Calculations on PtAu3 (C2/m) with HSE06 hybrid DFT yield a cell volume per atom of 16.9 Å³ per atom.

In experiments on unstrained GeO2 (P42/mnm), the volume is 9.22 Å³/atom (diffraction). With PET-OMat-S (machine-learned potential), we obtain for rutile germanium dioxide (under uniaxial strain of -1% in the [001] direction) a cell volume per atom of 9.7 Å³ per atom.

Calculations on W3MoGeSi7 (P4mm) with PET-MAD-S 1.6 (machine-learned potential) yield a cell volume per atom of 13.5 Å³ per atom.

With r²SCAN+SOC, we obtain for Ir2AgAuSn8 (I4/mmm) a cell volume per atom of 23.2 Å³ per atom.

With DFT (PBEsol), we obtain for Ag2CuIn (Pmmm) a cell volume per atom of 16.4 Å³ per atom.

Calculations on SrYAl4 (F-43m) ((110)-plane biaxial strain: +0.5%) with PET-OMAD-S (machine-learned potential) yield a cell volume per atom of 21.3 Å³ per atom.

Calculations on Ga2AlBN4 (P-42m) (-0.75% biaxial strain in the (001) plane) with SOGGA yield a cell volume per atom of 9.4 Å³ per atom.

Experiment gives VS (Pnma) a volume of 14.11 Å³/atom (diffraction). With CHGNet 0.3.0 (machine-learned potential), we obtain for MnP-type vanadium monosulfide a cell volume per atom of 13.5 Å³ per atom.

With PET-OMAD-S (machine-learned potential), we obtain for ZrPtZn2 (F-43m) a cell volume per atom of 15.9 Å³ per atom.

Calculations on Cd2Zn3S3Se2 (R3m) with DFT-LDA yield a cell volume per atom of 22.0 Å³ per atom.

Calculations on Be2Zn3S2Te3 (R3m) with DFT (PBEsol) yield a cell volume per atom of 22.2 Å³ per atom.

Calculations on Sc2Co3Ir3B4 (Cmmm) with r2SCAN meta-GGA yield a cell volume per atom of 11.6 Å³ per atom.

With r2SCAN meta-GGA, we obtain for Ca2Hg2SiGe (P-6m2) a cell volume per atom of 24.0 Å³ per atom.

Calculations on BaPdSn2 (R-3m) with DFT-LDA yield a cell volume per atom of 26.9 Å³ per atom.

With DFT (PBEsol), we obtain for VNi5 (Cmmm) a cell volume per atom of 10.6 Å³ per atom.

With DFT (PBEsol), we obtain for Cs2Pb2Cl5Br (Amm2) a cell volume per atom of 35.4 Å³ per atom.

With r2SCAN meta-GGA, we obtain for Cd4ZnS4Te (Imm2) a cell volume per atom of 25.8 Å³ per atom.

With BEEF-vdW, we obtain for AuAgBr6 (R-3) a cell volume per atom of 31.2 Å³ per atom.

Calculations on InGaAlP3 (Imm2) with GFN1-xTB (tight binding) yield a cell volume per atom of 23.1 Å³ per atom.

With PET-OMAD-S (machine-learned potential), we obtain for Y2TiAl9 (P-3m1) a cell volume per atom of 17.7 Å³ per atom.

Experiment gives V3Ge (Pm-3n) a volume of 13.55 Å³/atom (diffraction). With optPBE-vdW, we obtain for V3Ge (P4/mmm) a cell volume per atom of 13.6 Å³ per atom.

Calculations on In4AlP5 (Imm2) with PET-OMat-S (machine-learned potential) yield a cell volume per atom of 25.2 Å³ per atom.

Calculations on Ga2SbS4 (I4/m) with HSE06 hybrid DFT yield a cell volume per atom of 24.3 Å³ per atom.

Calculations on Li2Al2TeSe3 (C2) with DFT (PBEsol) yield a cell volume per atom of 24.4 Å³ per atom.

With WC, we obtain for Ge3As4 (P-43m) a cell volume per atom of 22.8 Å³ per atom.

Calculations on Ba2AsCl (P4/mmm) with r²SCAN0 yield a cell volume per atom of 35.9 Å³ per atom.

With DFT (PBEsol), we obtain for In2Ga2P3Sb (Cmm2) a cell volume per atom of 24.7 Å³ per atom.

With PET-MAD-S 1.6 (machine-learned potential), we obtain for NaYSeTe (I2_12_12_1) ((001)-plane biaxial strain: +1.6%) a cell volume per atom of 33.6 Å³ per atom.

Calculations on CoCuPd8 (Cmmm) with GAM yield a cell volume per atom of 15.3 Å³ per atom.

In the lab, BCl3 (P63/m) at ambient pressure shows a volume of 26.21 Å³/atom (diffraction). With PBEsol+D3(BJ), we obtain for boron trichloride (BCl3) (P6_3/m) (at 3 GPa) a cell volume per atom of 19.6 Å³ per atom.

Calculations on Fr2BaCl4 (I4/mmm) with BLYP+SOC yield a cell volume per atom of 49.3 Å³ per atom.

With HISS, we obtain for RbAgZnSe2 (Cmme) a cell volume per atom of 28.6 Å³ per atom.